compound; space group; case; functional; remark; result; measured
iron titanium oxide Fe13Ti7O30; P1; -; r²SCAN+U; -; calculated band gap 0.78 eV; -
niobium nickel boride NbNiB2; Pnma; -; DFT-r2SCAN; -; V/N 9.6 A^3/atom; -
6H-BaFeO3; -; -; DFT-r2SCAN; -; "max. atomic moment 3.65 μB; saturation magnetic polarisation J_s 0.62 T; spin polarization ratio at the Fermi energy (absolute value) 100 %; E(lowest non-FM order) − E(FM) 7 meV per magnetic atom"; BaFeO3 (cubic perovskite, Pm-3m): saturation moment per atom = 0.7 μB (powder, in a saturating field, magnetisation)
ZnIn3AsSe4; P1; -; r²SCAN+rVV10; -; net magnetization 0.00 μB per atom; -
zirconium tin oxide ZrSnO4; Cmmm; -; PBE0; without LO-TO splitting; maximum zone-center phonon frequency (no LO-TO splitting) 777 cm⁻¹; -
zinc beryllium oxide ZnBeO2; Pna2_1; -; HSE06, on the structure from r²SCAN; -; ion-clamped dielectric constant from the HSE06 hybrid functional 3.37; -
intermetallic NbPt2; Immm; -; DFT-r2SCAN; -; B_0 264 GPa; -
ZnAlSbTe; R3m; -; HSE06 with spin-orbit coupling; -; calculated band gap 1.81 eV; -
ordered Mg0.5Cd0.5SnP2; I-4; (312) slab; DFT-r2SCAN; may be polar; surface formation energy 0.88 J/m2; -
Mg2GeO4 (magnesium orthogermanate); R-3; -; r²SCAN with independent particles and HSE06's gap, where absorption reaches 1 per μm; -; absorption onset (α = 1 μm⁻¹) 5.55 eV; -
vanadium boride V3B4; Immm; -; linear response in r²SCAN; -; electron-phonon coupling constant 0.28; -
ErBi2O4I; P4/mmm; -; BSE on r²SCAN; -; "X-ray linear dichroism (XLD) at the oxygen K edge 1.12 Mb; Bethe-Salpeter exciton binding energy E_b of the first O 1s absorption peak -0.9 eV"; -
copper magnesium oxide CuMg4O5; I4/mmm; -; DFT-r2SCAN; the magnetic order is undecided; net magnetization 0.10 μB per atom; -
Ca2ScSbO6; P21/c; -; DFT-HSE06; -; net magnetization 0.00 μB per atom; -
ordered Ga0.5Al0.5Sb; R3m; -; AMSET without the carriers' screening of phonons (r²SCAN's bands fitted to HSE06's, with spin-orbit coupling); -; "Seebeck coefficient calculated with AMSET at 900 K and an electron concentration of 10¹⁹ cm⁻³ -243 μV/K; Fröhlich scattering rate for electrons in the pristine material at 900 K 14.1 per ps"; -
barium lanthanum bismuth oxide Ba2LaBiO6; C2/m; -; r²SCAN+rVV10; -; enthalpy of formation -2.67 eV atom⁻¹; -
scandium hafnium nitride Sc5HfN5; C2/m; -; DFT-PBEsol; -; room-temperature resistivity 17.7 μΩ cm; -
intermetallic RuCu2Al7; P4/mnc; (113) slab; DFT-r2SCAN; -; workfunction 4.38 eV; -
copper cadmium aluminum sulfide CuCdAlS3; C222_1; -; DFT-r2SCAN; -; B_0 76 GPa; -
distorted infinite-layer CaFeO2; -; gap: own, wavelength: 589, thickness: 500; r²SCAN+U with independent particles and r²SCAN+U's gap, at long wavelengths; -; "long-wavelength refractive index (IPA) 2.14; zero-frequency birefringence at the independent-particle level 0.091"; -
Li2Cr2(PO4)3; P-1; -; r²SCAN+rVV10; -; enthalpy of formation -2.44 eV atom⁻¹; -
monoclinic strontium aluminate; -; -; r²SCANh; -; low-frequency dielectric constant 8.7; -
orthorhombic Y3Ge5; -; -; DFT-r2SCAN; -; "width of the spectral range with hyperbolic behavior 0.00 eV; CIE 1976 a,b chroma 2; lightness L* 77; a* (+ red, − green) 0.00; b* color value (+ yellow, − blue) 2; lowest of the three principal plasma energies 1.77 eV"; -
CdMoN2; P63/mmc; (10-14) surface; DFT-r2SCAN; -; surface formation energy 1.28 J/m2; -